| formula | space group | system | expt. | theory | calculated Eg [eV] |
|---|---|---|---|---|---|
| beta-BeO | - | under 10 GPa | BeO (adamantine) at ambient pressure: band gap 10.5 eV (300 K) | DFT-r2SCAN | 8.47 |
| Ga3PSb2 | P3m1, #156 | under 0.5 GPa | - | r2SCAN+D3(BJ) | 0.00 |
| intermetallic Ag3Cd | Pm-3m, #221 | in the unit cell of Ag3In | - | DFT-r2SCAN | 0.00 |
| NaCuC2 | P4/mmm | +2% biaxial strain in the (110) plane | - | r2SCANh | 1.84 |
| magnesium tantalum oxide MgTa2O6 | Amm2, #38 | - | MgTa2O6 (P42/mnm): band gap 4.28 eV (absorption edge in optical transmission) | HISS | 6.39 |
| BiHBr2 | P63/mmc, #194 | in the unit cell of YHBr2 | - | CAM-B3LYP | 3.62 |
| silver tin bromide AgSnBr3 | P1, #1 | - | - | DFT-HSE06 | 3.14 |
| C15 NbCo2 | Fd-3m | +2% biaxial strain in the (001) plane | unstrained NbCo2 (MgCu2 type, Fd-3m): band gap 0 eV (a metal, no gap) | DFT-HSE06 | 0.00 |
| B3 ZnO | - | -0.8% biaxial strain parallel to (110) | unstrained ZnO (zinc blende, F-43m): band gap 3.27 eV | r2SCAN0 | 3.38 |
| magnesium silver tin sulfide MgAg2SnS4 | I-42m, #121 | - | - | DFT (LDA) | 0.36 |
| GaAl3N3P | Amm2, #38 | under 10 GPa | - | DFT-HSE06 | 0.34 |
| YAuSe2 | R-3m | - | - | DFT-HSE06 | 2.44 |